DFT results

Task: estimate the DFT-LDA result for rhombohedral CGeSn2 [R3m, #160].
Answer: mean atomic volume 20.8 Å³/atom

Q: What does DFT-LDA give for zinc-blende GaP [F-43m]?
A: The mean atomic volume is 19.7 Å³/atom.
Experimentally, it has a volume of 20.24 Å³/atom (diffraction).

Q: What does PET-OMat-S (machine-learned potential) give for hexagonal nickel monotelluride?
A: The mean atomic volume is 18.4 Å³/atom.
Experimentally, it has a volume of 18.15 Å³/atom (diffraction).

Task: estimate the PBEsol+D3 result for rutile zinc(II) fluoride [P42/mnm, #136].
Answer: mean atomic volume 11.5 Å³/atom
In the lab, ZnF2 (P42/mnm) shows a volume of 11.55 Å³/atom (diffraction).

Q: What does PET-MAD-S 1.6+D3(BJ) (machine-learned potential) give for cubic CsPbF3 [Pm-3m]?
A: The mean atomic volume is 22.3 Å³/atom.
Measurements on it find a volume of 21.77 Å³/atom (diffraction).

Task: estimate the GGA-PBE result for Ca2Mg4As3N [Cm].
Answer: mean atomic volume 21.5 Å³/atom

Q: What does PET-OMat-S (machine-learned potential) give for Pb5S3SeTe [R3m]?
A: The mean atomic volume is 29.2 Å³/atom.

Task: estimate the GGA-PBEsol result for trigonal BrCd2ClH2O2 [P3m1, #156].
Answer: mean atomic volume 15.4 Å³/atom

Task: estimate the GGA-PBE result for monoclinic O4SiSn [C2, #5].
Answer: mean atomic volume 19.5 Å³/atom

Q: What does PET-OMat-S (machine-learned potential) give for monoclinic GeSi3Ta2 [C2, #5]?
A: The mean atomic volume is 15.2 Å³/atom.

Task: estimate the PET-OMat-S+D3(BJ) (machine-learned potential) result for tetradymite-type Sb2SeTe2.
Answer: mean atomic volume 30.0 Å³/atom
As measured, Sb2SeTe2 (R-3m) has a volume of 30.32 Å³/atom (302 K, diffraction).

Q: What does GGA-PBEsol give for monoclinic Cd2Mg2S2SeTe [Pm, #6]?
A: The mean atomic volume is 26.8 Å³/atom.

Task: estimate the SevenNet-l3i5 (machine-learned potential) result for vacancy-ordered double perovskite cesium hexachlorotellurate(IV) [Fm-3m, #225].
Answer: mean atomic volume 35.2 Å³/atom
Experimentally, it has a volume of 31.65 Å³/atom (diffraction).

Task: estimate the r2SCAN meta-GGA result for CaWO4 [I41/a].
Answer: mean atomic volume 13.0 Å³/atom
When it is measured, the volume is 13.03 Å³/atom (diffraction).

Task: estimate the PET-OMat-S (machine-learned potential) result for trigonal AlAs3Ga2 [P3m1, #156].
Answer: mean atomic volume 23.7 Å³/atom

Q: What does GGA-PBE give for rhombohedral MoTaW3Y [R3m, #160]?
A: The mean atomic volume is 18.7 Å³/atom.

Task: estimate the PET-OMat-S (machine-learned potential) result for tetragonal Br4Cl4Li6V [I4/mmm, #139].
Answer: mean atomic volume 20.5 Å³/atom

Q: What does PET-MAD-S 1.6 (machine-learned potential) give for monoclinic Cd2S2SeZn [Cm, #8]?
A: The mean atomic volume is 24.3 Å³/atom.

Q: What does PBE+D3(BJ) give for NbSnS4 [C2/m]?
A: The mean atomic volume is 21.0 Å³/atom.

Task: estimate the Stillinger-Weber (force field) result for Hg2SeS [P-4m2].
Answer: mean atomic volume 26.6 Å³/atom

Q: What does SCAN give for L10 PdPt [P4/mmm, #123]?
A: The mean atomic volume is 14.7 Å³/atom.

Q: What does GGA-PBE give for Ga6P3Sb2As [C2]?
A: The mean atomic volume is 24.1 Å³/atom.

Q: What does GGA-PBEsol give for monoclinic AlIn3O6 [Cm, #8]?
A: The mean atomic volume is 12.1 Å³/atom.

Q: What does PET-MAD-S 1.6+D3(BJ) (machine-learned potential) give for tetragonal Cs2HI [P4/mbm, #127]?
A: The mean atomic volume is 41.5 Å³/atom.

Task: estimate the GGA-PBE result for cubic cobalt metal (Co) [Fm-3m, #225].
Answer: mean atomic volume 10.9 Å³/atom
As measured, Co (Fm-3m) has a volume of 11.13 Å³/atom (diffraction).

Q: What does MACE-MPA-0 (machine-learned potential) give for orthorhombic HfO8Sn2Zr [Pmm2, #25]?
A: The mean atomic volume is 21.2 Å³/atom.

Q: What does rigid-ion Morse (force field) give for rock-salt BaO [Fm-3m]?
A: The mean atomic volume is 20.8 Å³/atom.

Task: estimate the SevenNet-l3i5+D3(BJ) (machine-learned potential) result for monoclinic Hg2Mg3S2Te3 [Cm, #8].
Answer: mean atomic volume 29.8 Å³/atom

Q: What does GGA-PBEsol give for hexagonal Cs3CuO [P63/mmc, #194]?
A: The mean atomic volume is 37.3 Å³/atom.

Q: What does PBEsol+D3(BJ) give for monoclinic I6Mg2Pb [Cm, #8]?
A: The mean atomic volume is 33.0 Å³/atom.

Q: What does DFT-LDA give for rhombohedral arsenous iodide (AsI3) [R-3, #148]?
A: The mean atomic volume is 35.1 Å³/atom.
Experimentally, AsI3 (R-3) has a volume of 40.19 Å³/atom (diffraction).

Q: What does GGA-PBE give for cubic Br4Ca4Si [P-43m, #215]?
A: The mean atomic volume is 36.1 Å³/atom.